DFT results

We ran PBEsol on cubic ordered Rb0.5K0.5Au (Fm-3m) (pressurized to 4 GPa) and found that its V/N is 26.5 Å3/atom.
In experiments on AlSb (zincblende, F-43m), the bulk modulus is 58 GPa. When cubic aluminum antimonide (AlSb) (Pa-3) is calculated with MACE-MPA-0 (machine-learned potential), the incompressibility is 49 GPa.
We ran PBE on CoPtPdNi (Pm) (+0.5% biaxial strain in the (001) plane) and found that its net magnetization is 0.84 μB per atom.
When σ-Ta2Al (P42/mnm) (+0.5% uniaxial strain along [110]) is calculated with PBEsol, the mean strain normal to the load axis is -0.129 %.
As measured, unstrained SiSe2 (Ibam) has a volume of 28.25 Å³/atom (diffraction). We ran RPBE on SiSe2 (P3121) (+1% biaxial strain in the (0001) plane) and found that its V/N is 28.9 Å3/atom.
We ran SevenNet-l3i5 (machine-learned potential) on Os (P63/mmc) (+3% biaxial strain in the (11-20) plane, other dimensions held) and found that its strain energy per atom is 65.89 meV per atom and its mean in-plane normal stress in the tension-positive convention is 22.49 GPa.
When trigonal Rb2CuSbCl6 (P-3m1) (pressurized to 3 GPa) is calculated with MACE-MPA-0 (machine-learned potential), the V/N is 25.9 Å3/atom.
When monoclinic ordered Sn0.25Si0.75O2 (C2/m) (-0.5% biaxial strain parallel to (100)) is calculated with WC, the directional harmonic mean hole mass ⟨1/m_h*⟩⁻¹ is 1.356 m0, the strain energy per atom is 0.692 meV per atom and the mean in-plane normal stress in the tension-positive convention is -2.409 GPa.
We ran PBEsol on orthorhombic perovskite scandium aluminate and found that its enthalpy of formation is -3.38 eV per atom.
When monoclinic ordered Ge0.25Si0.75O2 (C2/m) is calculated with PBE, the directional harmonic mean hole mass ⟨1/m_h*⟩⁻¹ is 1.281 m0.
We ran CHGNet 0.3.0+D3(BJ) (machine-learned potential) on rhombohedral LiInPCl (R3m) (pressurized to 8 GPa) (remark: without LO-TO splitting) and found that its highest phonon wavenumber at q = 0 (without LO–TO splitting) is 341 1/cm.
When hexagonal B4N3P (P-6m2) is calculated with rev-vdW-DF2, the incompressibility is 108 GPa.